Computed values

Formula, Space group, System, Functional, Remark, Mean atomic volume [Å³ per atom], experiment
wurtzite MgTe, P63mc, -, r²SCAN+rVV10, -, 33.4, volume 32.42 Å³/atom (diffraction)
Pb4ZrTi3O12, I4mm, -, r²SCAN, -, 13.4, -
Bi2GaO5, C2/c, -, r²SCAN, -, 15.5, -
Y0.75La0.25B6, Pm-3m, random alloy, r²SCAN, -, 9.9, -
La3InS6, #18, -, r²SCAN, -, 24.4, volume 24.05 Å³/atom (diffraction)
YTe2, #129, -, r²SCAN+rVV10, -, 28.9, -
(InxLa1−x)2O3 (x = 0.104), #206, statistically disordered mixed crystal, r²SCAN, -, 17.8, -
CaSn2P2, #166, -, r²SCAN+rVV10, -, 24.2, -
AlxSc1−xB2 (x = 0.25), #191, statistically disordered mixed crystal, r²SCAN, -, 9.6, -
CaSnxZr1−xO3 (x = 0.75), #62, statistically disordered mixed crystal, r²SCAN, -, 12.5, -
SrxCa1−xWO4 (x = 0.35), #88, statistically disordered mixed crystal, r²SCAN, -, 13.6, -
CaBe2Ge2-type UCo2P2, -, -, r²SCAN, -, 13.9, -
CmOAt, #129, -, r²SCAN+rVV10, -, 25.9, -
6H-perovskite Ba3InRu2O9, -, -, r²SCAN, -, 14.1, volume 14.11 Å³/atom (diffraction)
Cr2Ga0.5Ge0.5C, P63/mmc, random alloy, r²SCAN, -, 11.8, -
PbxGe1−xTe (x = 0.486), #225, statistically disordered mixed crystal, r²SCAN+rVV10, "The cell didn't keep the structure that is given, since the atoms of one kind of site moved 0.15 Å together, so its values are those of a distorted form", 31.1, -
(TaxRu1−x)2O5 (x = 0.875), #15, statistically disordered mixed crystal, r²SCAN, -, 11.8, -
Fe2BP3O12, #176, -, r²SCAN+U, -, 11.6, "volume 11.52 Å³/atom (293 K, diffraction)"
Sr0.1Ca0.9WO4, I41/a, random alloy, r²SCAN, -, 13.2, -
BaTi4O9, Pmmn, -, r²SCAN, -, 12.5, -
RhVSe4, Cm, -, r²SCAN+rVV10, -, 20.2, -
cubic CaTiO3, #221, -, r²SCAN, -, 11.4, CaTiO3 (Pnma): volume 11.18 Å³/atom (diffraction)
LaVxTi1−xO3 (x = 0.875), #62, statistically disordered mixed crystal, r²SCAN+U, -, 12.2, -
Sr2CuAl, #160, -, r²SCAN+rVV10, -, 33.7, -